* lanthanum yttriate (LaYO3) (space group P3m1, No. 156): PBE0@PBE computed minimum direct band gap 7.125 eV
* C4GeSi3Sn2 (space group Cm, No. 8), neutral tin antisite on the silicon site (next to 3 C), supercell size: 30 atoms: DFT (LDA) density of states within about 0.4 eV of the Fermi energy 0.117 states/eV per atom
* CsICl2 (space group R-3m): PBE0 computed largest spacing between adjacent energy levels near the Fermi level 4.150 eV, computed HOMO-LUMO energy gap ΔE_HL 4.150 eV
* alpha-elemental gallium(010), 7.6 Å slab: r2SCAN+D3(BJ) E_vac − E_F 4.54 eV [experimental value: Ga (Cmce): work function = 4 eV]
* Sb2Se2Te (space group R3m), sheet, 1 layer: HSE03 (remark: doubtful) CBM depth below vacuum 4.10 eV
* AuHO2 (space group Pmn21, No. 31), isolated sheet, 2L: HSE06@PBE CBM depth below vacuum 4.79 eV
* Ce2BiO2 (space group I4/mmm), (101) surface, 3.8 Å film: DFT-PBEsol average nearest-neighbor distance 2.383 angstrom, extent of the slab's atomic coordinates along the surface normal 1.997 angstrom, shortest interatomic contact 2.198 angstrom
* BiGe2SbTe5(010) (space group Cm, No. 8), 9.1 Å slab: DFT-PBE (remark: doubtful) computed VBM–CBM gap 0.00 eV
* indium gallium aluminum phosphide InGa3Al2P6 (space group P1, No. 1): PBE0 computed largest spacing between adjacent energy levels near the Fermi level 2.922 eV, computed HOMO-LUMO energy gap ΔE_HL 2.922 eV
* lanthanum aluminum germanide (LaAlGe), slab cut parallel to the (110) plane, slab thickness of about 8 Å: DFT (LDA) E_vac − E_F 3.74 eV
* hafnium titanium silicide HfTi3Si4 (space group Pm, No. 6), neutral silicon interstitial, 32-atom supercell, referenced to the pure elements: revTPSS (remark: doubtful: it includes the strain energy of another functional's geometry) defect formation enthalpy ΔH_f 3.64 eV
* RuNiGe2 (space group Pmc21), (010) surface, 6.2 Å film: DFT-r2SCAN density of states within about 0.2 eV of the Fermi energy 0.520 states/eV per atom
* Ge2Si(100) (space group C2/m, No. 12), hydrogen-terminated film, 18.0 Å thick: DFT-PBE CBM depth below vacuum 3.66 eV
* Cs2CuF6 (space group Fm-3m): DFT-PBE largest atomic spin magnetic moment 0.487 μB
* gallium scandium aluminum oxide Ga2ScAlO6 (space group Cm, No. 8): DFT-PBE (remark: doubtful) hole effective mass m_h* harmonically averaged over directions 4.808 m₀
* 3C-gallium monophosphide, neutral interstitial hydrogen atom, supercell size: 32 atoms: PBE+D3 M_tot per cell 0.909 μB, largest atomic spin magnetic moment 0.107 μB
* As2PSb (space group Pm, No. 6): SCAN (remark: doubtful: it includes the strain energy of another functional's geometry) E_mix (ref. AsP and SbAs, both R3m) 48.06 meV atom⁻¹
* antifluorite dilithium selenide: DFT-PBE cell volume per atom 18.0 A^3/atom [experimental value: volume = 18.05 Å³/atom (diffraction)]
* LaCoNi4 (space group Cmmm): MACE-MPA-0 (machine-learned potential) cell volume per atom 14.4 A^3/atom
* zirconium(IV) selenide (ZrSe2) (space group P-3m1, No. 164): PBE+D3(BJ) computed VBM–CBM gap 0.00 eV [experimental value: band gap = 1.1 eV (1T)]
* Pt2GeSi (space group Pmma), (100) surface, 9.8 Å film: vdW-DF-C09 density of states within about 0.2 eV of the Fermi energy 0.187 states/eV per atom
* pyrite-type gold diantimonide, neutral vacant gold site, supercell size: 24 atoms: DFT-PBE average outward relaxation of the first-neighbor shell around the defect -0.210 angstrom, maximum atomic displacement in the host lattice 0.255 angstrom
* intermetallic Co2AgCu (space group Cm, No. 8): DFT-PBEsol shortest interatomic contact 2.429 angstrom
* rock-salt SnTe (space group Fm-3m), (001) surface, 12.8 Å film: DFT (LDA) surface energy per unit area 0.29 J/m2